Calculations on baddeleyite-type TiO₂ (#14) (at p = 4 GPa) with GGA-PBEsol yield a lattice constant a of 4.742 Å, a lattice constant b of 4.846 Å, a lattice constant c of 4.956 Å, a density of 4.728 g/cm³, a mean distance to the nearest neighbour of 1.907 Å and a shortest distance from Ti to its first shell of neighbours of 1.865 Å. As measured, TiO2 (akaogiite, P21/c) at ambient pressure has a density of 4.72 g/cm³.
Calculations on AlB₃N₂Sb₂ (#8) with r²SCAN yield a density of states within about 0.2 eV of the Fermi level of 0.197 states/eV per atom.
Calculations on Ba3Sn2RuO9 (P-3m1) with GGA-PBEsol yield a formation energy of -2.1 eV/atom.
Calculations on ScTaCl8 (P2) (+2% biaxial strain in the (001) plane, other dimensions held) with HSE (remark: doubtful: it includes the strain energy of another functional's geometry) yield an energy relative to the unstrained cell of -5.143 meV/atom.
Calculations on cubic PbCsCl₃ with GGA-PBEsol yield a shear modulus (Hill average) of 10.01 GPa, a Young's modulus (Hill average) of 26.51 GPa, an elastic constant C11 of 59.34 GPa, an elastic constant C12 of 8.06 GPa and an elastic constant C44 of 4.68 GPa. In experiments on it, the shear modulus is 5.67 GPa (cubic perovskite, single crystal, 323 K, isotropic Hill average from single-crystal elastic constants, ultrasonic pulse) and the C44 is 5.04 GPa (by ultrasound).
Calculations on Ca₁₀As₅ClBr₄ (#166) with GGA-PBEsol yield a formation energy of -1.6 eV/atom.
Calculations on BaSrTi2O6 (R3m) with GGA-PBEsol yield a formation energy of -3.2 eV/atom.
Calculations on lithium gold chloride (LiAuCl₂) (#156) with GGA-PBEsol (remark: doubtful) yield a hole mass (harmonic mean over directions) of 2.949 m_e.
With MACE-MPA-0 (machine-learned potential), we obtain for indium gallium aluminum nitride (In₄Ga₃AlN₈) (#81) ((001)-plane biaxial strain: +2%) a volume of 14 Å³/atom.
With GGA-PBEsol, we obtain for Au₂PdInSn₄ intermetallic (#10) ((001)-plane biaxial strain: +1.5%) a volume of 23 Å³/atom.
Calculations on lead iron tantalum oxide (Pb₄FeTaO₈) (#65) with SevenNet-l3i5 (machine-learned potential) (remark: without LO-TO splitting) yield a highest zone-center phonon frequency of 776 cm-1.
Calculations on tantalum niobium oxide (TaNbO₅) (#107) with PW91 yield a volume of 19 Å³/atom.
Calculations on scandium nitride (ScN) (#187) with MACE-MPA-0 (machine-learned potential) yield a volume of 12 Å³/atom. As measured, ScN (Fm-3m) has a volume of 11.39 Å³/atom (diffraction).
Calculations on magnesium cadmium zinc oxide (MgCd₄Zn₃O₈) (#6) (ε_[001] = +2.4%, uniaxial) with GGA-PBEsol yield an energy relative to the unstrained cell of 1.912 meV/atom and a uniaxial stress, positive in tension of 1.942 GPa.
With r²SCAN, we obtain for niobium hafnium oxide (NbHf₃O₈) (#10) (ε_[010] = +2%, uniaxial) (remark: doubtful) a density of states within about 0.4 eV of the Fermi level of 0.258 states/eV per atom.
With CHGNet 0.3.0+D3(BJ) (machine-learned potential), we obtain for magnesium cadmium zinc selenide (Mg₂CdZn₃Se₆) (#156) ((112̄0)-plane biaxial strain: -0.5%) an energy relative to the unstrained cell of 0.186 meV/atom and a mean in-plane stress, positive in tension of -0.217 GPa.
Calculations on Ga4AlP4As (Imm2) with PW91 yield a hole mass (harmonic mean over directions) of 0.220 m_e.
Calculations on ordered W₀.₇₅Mo₀.₂₅Se₂ (#187) with GFN1-xTB (tight binding) yield a hole mass (harmonic mean over directions) of 0.797 m_e.
Calculations on NbTaV₄Ti₂Si₈ (#38) (ε_[100] = -0.8%, uniaxial) with GGA-PBEsol yield a longest distance from Ta to its first shell of neighbours of 3.040 Å and a mean transverse strain of 0.347 %.
Calculations on alpha-MgCl₂ (#166) (biaxially strained by +3% in the (0001) plane, cell otherwise fixed) with PBE+D3(BJ) (remark: without LO-TO splitting) yield a highest zone-center phonon frequency of 322 cm-1.
Calculations on Ba₃Mn₄Bi₈ intermetallic (#2) with GGA-PBE yield a net magnetic moment of 0.0 μB/atom.
Calculations on a 2D sheet of ordered AlSe₀.₅S₀.₅ (ε_biax = +2% in plane) with r²SCAN yield an ionization energy of 6.1 eV.
With GGA-PBEsol, we obtain for PtPd2IrSi4 (Pm) a theoretical band gap of 0.0 eV.
With SevenNet-l3i5 (machine-learned potential), we obtain for ZnSiPSb (#24) (remark: without LO-TO splitting) a highest zone-center phonon frequency of 399 cm-1.